Computed values

According to DFT-LDA, Zn4MgO5 (space group R3m) (-2.25% (0001) biaxial strain) has an atomic volume of 11.3 Å³ per atom.
According to SevenNet-l3i5 (machine-learned potential), Pt8GeSi7 (space group Pm) (-3% uniaxial strain parallel to [001]) has an atomic volume of 15.5 Å³ per atom.
At the GFN1-xTB (tight binding) level, MoSSe (space group P-6m2) (remark: doubtful: it relaxed to a cell whose proportions differ from the given one's by over 8%) shows an atomic volume of 19.0 Å³ per atom.
According to DFT (PBE), GaAlN2 (space group P3m1) has an atomic volume of 11.4 Å³ per atom.
At the DFT (PBEsol) level, NbTiGe4 (space group F222) shows an atomic volume of 15.7 Å³ per atom.
According to PET-OMat-S (machine-learned potential), Al10MoW (space group P312) has an atomic volume of 15.4 Å³ per atom.
At the DFT (PBEsol) level, Zn5Cd3 (space group Pmm2) shows an atomic volume of 16.7 Å³ per atom.
According to PBE+D3, monoclinic indium monoselenide (+2.25% (010) biaxial strain) (remark: doubtful: it relaxed to a cell whose proportions differ from the given one's by over 8%) has an atomic volume of 28.9 Å³ per atom.
At the PET-MAD-S 1.6 (machine-learned potential) level, Al2GaYN4 (space group C2/m) shows an atomic volume of 10.1 Å³ per atom.
According to DFT (PBEsol), AlNbO4 (aluminum niobate) (space group P-4m2) has an atomic volume of 9.7 Å³ per atom.
According to DFT (PBEsol), CoNiIn (space group P3m1) (+3% biaxial strain in the (0001) plane) has an atomic volume of 13.8 Å³ per atom.
According to optB88-vdW, ZnNi2Ti (space group Pmmm) has an atomic volume of 12.6 Å³ per atom.
At the r2SCAN meta-GGA level, Ti2HfSrBa2O9 (space group Cmmm) (+2% (001) biaxial strain) shows an atomic volume of 13.5 Å³ per atom.
At the PBE+U level, Ta2VO6 (space group P42/mnm) shows an atomic volume of 12.0 Å³ per atom. Experiment gives it a volume of 11.05 Å³/atom (diffraction).
At the DFT (PBEsol) level, GeSi3 (space group P-4m2) shows an atomic volume of 20.6 Å³ per atom.
According to PET-OMAD-S (machine-learned potential), Li3CsS2 (space group P-3m1) has an atomic volume of 31.2 Å³ per atom.